Computed values

L10 MnAl by SCAN → calculated energy band gap 0.0 eV
orthorhombic Ni4GaAlSn2 (Pmmm, orthorhombic) by r2SCAN → bulk modulus 148 GPa
tetragonal LaCu2Zn2B (P4/mmm, tetragonal) by MACE-MPA-0 (machine-learned potential) → lowest zone-center optical phonon frequency (negative if imaginary) -43.80 cm-1
tetragonal FrNaHgS2 (I-4m2, tetragonal) by r2SCAN → density ρ 5.889 g cm⁻³, ⟨dNN⟩ 2.901 angstrom, unit-cell edge length a 4.457 angstrom, lattice constant c 14.50 angstrom, average nearest-neighbor distance at the 4-coordinate Na site 2.673 angstrom
orthorhombic Si2CN4 (Aea2, orthorhombic), (001) biaxial strain, ε = -1% by HSE06+BSE → binding energy of the lowest zero-momentum exciton 1.399 eV, n(589 nm) with excitonic effects 1.880
monoclinic Nb2S3O (Pm, monoclinic) by r²SCAN+D3(BJ) → average bond length from O to its 4 closest atoms 2.227 angstrom, average bond length from S to its 4 closest atoms 2.605 angstrom
half-Heusler TiRhBi by HSE06 → volume per atom 20 A^3/atom
Rb2AgRhH6 (P-3m1), -4.5% biaxial strain in the (0001) plane by PET-MAD-S 1.6 (machine-learned potential) → volume per atom 15 A^3/atom
cubic ZrPtCuAl (F-43m, cubic) by r2SCAN → lowest zone-center optical phonon frequency (negative if imaginary) 87.03 cm-1
tetragonal Cs2BaPtO4 (I-4m2, tetragonal) by PBEsol → volume per atom 20 A^3/atom
Ti3MoS2Se6 (Pmm2) by vdW-DF-cx → calculated energy band gap 0.0 eV
Y2NiZn (P4/mmm) by PBEsol (remark: without LO-TO splitting) → highest Γ-point phonon frequency 178 cm-1
Cu2NiSiO4 (P2/m), -0.8% uniaxial strain along [001] by MACE-MPA-0 (machine-learned potential) → volume per atom 11 A^3/atom
monoclinic SrCaNBr (P2/m, monoclinic) by LDA (remark: doubtful) → CBM effective mass 0.53 m_0
orthorhombic Mg4SnS5 (Immm, orthorhombic) by PBEsol → bulk modulus 73 GPa
orthorhombic Mg2GeO4 (Fddd, orthorhombic) by PBEsol → volume per atom 11 A^3/atom; vs observed: Mg2GeO4 (Fd-3m): volume = 10.01 Å³/atom (diffraction)